Calculated properties

- Y12Cu5In [No. 71]: r²SCAN volume 26.0 Å³ per atom
- CuPdF4 [No. 12]: r²SCAN volume 12.8 Å³ per atom
- CoZn3 [No. 194], no spin: r²SCAN volume 12.4 Å³ per atom
- beta-Ni2As2O7 [No. 12]: r²SCAN volume 11.5 Å³ per atom [experimental value: Ni2As2O7 (P1): volume = 11.44 Å³/atom (295 K, diffraction)]
- SrGaP [No. 62]: HSE06 volume 24.3 Å³ per atom
- ScGa2 [No. 191]: r²SCAN volume 17.5 Å³ per atom [experimental value: ScGa2 (Imma): volume = 18.06 Å³/atom (diffraction)]
- half-Heusler ZrIrAs: r²SCAN volume 19.1 Å³ per atom
- Ag8Cd3Zn12Ga8SnS32 [P1]: HSEsol volume 20.9 Å³ per atom